DFT results

At the PBEsol level, orthorhombic ordered Hf0.75Zr0.25O2 (space group Amm2) (remark: doubtful: two programs disagree under PBEsol) shows a low-frequency dielectric constant of 69.7.
At the PBEsol level, NaLiSn2Cl6 (space group R3) shows a low-frequency dielectric constant of 17.1.
At the PBEsol level, hexagonal CFKO3Sr (space group P-6m2) (-3% biaxial strain parallel to (0001), zero out-of-plane strain) shows a low-frequency dielectric constant of 9.3.
At the PBEsol level, cubic Li-Ti-Rh-Sn compound LiTiRhSn (space group F-43m) shows a low-frequency dielectric constant of 32.8.
According to r²SCAN, triclinic strontium selenide (Sr2Se3) (space group P-1) has a low-frequency dielectric constant of 31.8.
According to r²SCAN, triclinic Ba2Na2O2S4U (space group P-1) (under biaxial strain of +4.5% in the (001) plane) has a low-frequency dielectric constant of 12.0.
According to PBEsol, tetragonal Cs2GeMgS4 (space group I-42m) has a low-frequency dielectric constant of 7.6.
At the PBEsol level, KHgTe (space group C2/m) (remark: doubtful) shows a low-frequency dielectric constant of 18.8.
At the PBEsol level, tetragonal BCuGeS4 (space group I-4) shows a low-frequency dielectric constant of 10.6.
According to PBEsol, rhombohedral Mg2O6SiZr (space group R3) has a low-frequency dielectric constant of 16.5.
According to PBEsol, beta-Li3PO4 (space group Pmn21) (-3% uniaxial strain along [100], other dimensions held) has a low-frequency dielectric constant of 5.2.
According to PBEsol, tetragonal sodium aluminum selenide (NaAlSe2) (space group I-42d) has a low-frequency dielectric constant of 8.5.
According to PBEsol, Sr4CaS5 (space group I4/mmm) has a low-frequency dielectric constant of 12.2.
At the PBEsol level, NaBiS2 (space group R-3m) (started as P-3m1) shows a low-frequency dielectric constant of 39.2.
According to r²SCAN, aluminum antimonide (AlSb) has a low-frequency dielectric constant of 11.5. As measured, it has a static permittivity of 12.04.
At the PBEsol level, rhombohedral lithium vanadium selenide (LiVSe2) (space group R3m) (remark: doubtful) shows a low-frequency dielectric constant of 20.6.
At the PBEsol level, beta-N4Si3 shows a low-frequency dielectric constant of 8.2. Measurements on N4Si3 (P63/m) find a static permittivity of 7.9 (β, ceramic, 298 K).
At the r²SCAN level, high-pressure O3U ([100]–[010] shear strain: +5.4%) shows a low-frequency dielectric constant of 24.0.
At the r²SCAN level, Cd2HfZrN4 (space group P2/m) shows a low-frequency dielectric constant of 71.5.
At the PBEsol level, rhombohedral LiNO3 (space group R-3c) (uniaxial strain ∥ [1-100]: +0.5%) shows a low-frequency dielectric constant of 7.1.
At the PBEsol level, rhombohedral yttrium gallium chloride (YGaCl6) (space group R-3) shows a low-frequency dielectric constant of 13.0.
According to PBEsol, tetragonal Al4AsBP4 (space group I-4) has a low-frequency dielectric constant of 11.5.
At the PBEsol level, tetragonal B2MgSe4 (space group I4/m) shows a low-frequency dielectric constant of 12.2.
According to PBEsol, monoclinic indium tin bromide (In2SnBr4) (space group C2/m) (remark: doubtful) has a low-frequency dielectric constant of 24.5.